DFT results

1. BIBO (bismuth triborate): HSE06 with spin-orbit coupling uniaxial spin fraction at the CB edge (HSE06) 58 %, HSE06 spin-splitting energy ΔE at the CBM 191 meV, Eg (HSE06+SOC) 4.85 eV, fraction of the valence-band-edge spin texture along a single axis (HSE06) 99 %, HSE06 spin splitting at the valence band maximum 61 meV, HSE06 k-linear spin-splitting coefficient at the VBM 0.45 eV Å; vs expt.: band gap 4.55 eV (single crystal)
2. rhombohedral LaBiTe3 (space group R3m, rhombohedral): HSE06 with spin-orbit coupling uniaxial spin fraction at the CB edge (HSE06) 50 %, HSE06 spin-splitting energy ΔE at the CBM 344 meV, Eg (HSE06+SOC) 0.12 eV, fraction of the valence-band-edge spin texture along a single axis (HSE06) 50 %, HSE06 spin splitting at the valence band maximum 193 meV, HSE06 k-linear spin-splitting coefficient at the VBM 2.54 eV Å
3. monoclinic PbBi(OH)Te2·2H2O (space group Cm, monoclinic): HSE06 with spin-orbit coupling uniaxial spin fraction at the CB edge (HSE06) 62 %, HSE06 spin-splitting energy ΔE at the CBM 22 meV, Eg (HSE06+SOC) 0.81 eV, HSE06 spin splitting at the valence band maximum 56 meV, linear spin-splitting coefficient at the conduction band minimum (HSE06) 0.77 eV Å, HSE06 overall share of conduction-band-edge spins along a single axis 61 %
4. Bi2Sb2C3H6Te5Cl2 (space group P1): HSE06 with spin-orbit coupling uniaxial spin fraction at the CB edge (HSE06) 51 %, HSE06 spin-splitting energy ΔE at the CBM 35 meV, Eg (HSE06+SOC) 0.28 eV, fraction of the valence-band-edge spin texture along a single axis (HSE06) 57 %, HSE06 spin splitting at the valence band maximum 130 meV, HSE06 k-linear spin-splitting coefficient at the VBM 1.46 eV Å